DFT results

| Compound | Theory | Magnetic moment [μB/atom] | experiment |
|---|---|---|---|
| CsCl-type CeAl | r2SCAN meta-GGA | 0.0 | CeAl (Cmcm): saturation moment per atom 0.8 μB (in a saturating field, 2 K, magnetisation at 140 kOe) |